Simulation summary

crystal; space group; system; experiment; method; computed band gap [eV]
Mg2CdZnTe2Se2; Pmm2; -; -; LDA; 1.31
MgHg2O3; Pmm2; -; -; HSE06; 0.89
Ti₂ZrS₄Se₂; P3m1; same cell size and shape as Hf₂ZrS₄Se₂; -; r²SCAN+D3(BJ); 0.31
cubic aluminum arsenide; -; +1.5% (110) biaxial strain; unstrained AlAs (F-43m): band gap = 2.16 eV (approximate); TM; 1.33
SrAgO₂; C2/m; uniaxial strain ε = +1.2% along [001]; -; r2SCAN; 0.83
MgYCu3Ag; R3m; -; -; HSE12s; 0.00
antiperovskite Sr₃NSb; -; -3% (001) biaxial strain; unstrained Sr3NSb (Pm-3m): band gap = 1.15 eV (powder, diffuse reflectance); HSE12s; 0.70
BiTeO; I4/mmm; -; -; r²SCAN+D4; 0.00